First-principles data

PBEsol run on ZrNbC in R3m finished: C13 = 106.8 GPa, C33 = 275.0 GPa, C44 = 18.47 GPa, ħω_p (directional average) = 4.503 eV, in-plane Drude plasma frequency = 4.316 eV, c-axis Drude plasma frequency = 4.856 eV
r2SCAN run on Al2CuNi in P4/mmm finished: C13 = 133.8 GPa, C33 = 192.0 GPa, C44 = 125.7 GPa, ħω_p (directional average) = 6.651 eV, in-plane Drude plasma frequency = 6.919 eV, c-axis Drude plasma frequency = 6.081 eV
PBEsol run on AlGa2P2Sb in I-4m2 finished: C13 = 52.66 GPa, C33 = 107.0 GPa, C44 = 50.09 GPa, Poisson's ratio (Voigt–Reuss–Hill average) = 0.261, Vickers hardness (empirical model) = 6.188 GPa, longitudinal acoustic velocity (polycrystalline average) = 5.461 km s⁻¹
PBEsol run on Lu in P63/mmc finished: C13 = 23.96 GPa, C33 = 103.8 GPa, C44 = 34.06 GPa, Poisson's ratio (Voigt–Reuss–Hill average) = 0.218, longitudinal acoustic velocity (polycrystalline average) = 3.051 km s⁻¹, transverse elastic wave velocity in the polycrystal = 1.833 km s⁻¹ [observed: C13 28 GPa (single crystal), C33 83.35 GPa (hcp, single crystal, 77.2 K), C44 26.8 GPa (single crystal), Poisson's ratio 0.261 (298 K), longitudinal speed of sound 2.765 km/s (293 K), transverse speed of sound 1.574 km/s (293 K)]
PBEsol run on RuIrAgCu in P3m1 finished: C13 = 123.0 GPa, C33 = 332.1 GPa, C44 = 51.76 GPa, ħω_p (directional average) = 6.183 eV, in-plane Drude plasma frequency = 6.688 eV, c-axis Drude plasma frequency = 5.022 eV
LDA run on Ga2AlP2As in I-4m2 finished: C13 = 63.96 GPa, C33 = 128.3 GPa, C44 = 61.33 GPa, Poisson's ratio (Voigt–Reuss–Hill average) = 0.265, Vickers hardness (empirical model) = 7.264 GPa, longitudinal acoustic velocity (polycrystalline average) = 6.104 km s⁻¹
PBEsol run on ZnO, at a pressure of 6 GPa finished: C13 = 142.2 GPa, C33 = 235.2 GPa, C44 = 30.86 GPa, Poisson's ratio (Voigt–Reuss–Hill average) = 0.407, longitudinal acoustic velocity (polycrystalline average) = 6.066 km s⁻¹, transverse elastic wave velocity in the polycrystal = 2.399 km s⁻¹ [observed: ZnO (P63mc) at ambient pressure: C44 42.47 GPa (single crystal, 300 K), longitudinal speed of sound 6.33 km/s, transverse speed of sound 2.945 km/s (300 K); ZnO (hexagonal, P63mc) at ambient pressure: Poisson's ratio 0.358 (polycrystal, 293 K); ZnO (zincite, P63mc) at ambient pressure: C13 105.1 GPa (single crystal, 298 K), C33 210.9 GPa (single crystal, 298 K)]
PBEsol run on Al2GaInN4 in P-42m finished: C13 = 143.9 GPa, C33 = 244.1 GPa, C44 = 132.9 GPa, Poisson's ratio (Voigt–Reuss–Hill average) = 0.280, Vickers hardness (empirical model) = 14.01 GPa, longitudinal acoustic velocity (polycrystalline average) = 7.657 km s⁻¹
r2SCAN run on Ti in P6/mmm finished: C13 = 52.48 GPa, C33 = 269.6 GPa, C44 = 64.84 GPa, ħω_p (directional average) = 2.704 eV, in-plane Drude plasma frequency = 2.665 eV, c-axis Drude plasma frequency = 2.780 eV [observed: C13 60.8 GPa (300 K, measured polycrystal stiffness), C33 228.4 GPa (300 K, measured polycrystal stiffness), C44 70.5 GPa (300 K, measured polycrystal stiffness); Ti (P63/mmc): plasma energy 2.52 eV (Drude fit by eye to infrared optical constants)]
r2SCAN run on TaNbC2 in P-4m2 finished: C13 = 174.7 GPa, C33 = 326.5 GPa, C44 = 89.36 GPa, Poisson's ratio (Voigt–Reuss–Hill average) = 0.335, longitudinal acoustic velocity (polycrystalline average) = 6.190 km s⁻¹, transverse elastic wave velocity in the polycrystal = 3.087 km s⁻¹
AM05 run on Zn2HgS3 in P3m1 finished: C13 = 43.56 GPa, C33 = 122.1 GPa, C44 = 23.17 GPa, Poisson's ratio (Voigt–Reuss–Hill average) = 0.325, longitudinal acoustic velocity (polycrystalline average) = 4.291 km s⁻¹, transverse elastic wave velocity in the polycrystal = 2.184 km s⁻¹
PBEsol run on Al2CuTi in P-6m2 finished: C13 = 75.97 GPa, C33 = 254.5 GPa, C44 = 92.05 GPa, ħω_p (directional average) = 4.196 eV, in-plane Drude plasma frequency = 4.990 eV, c-axis Drude plasma frequency = 1.735 eV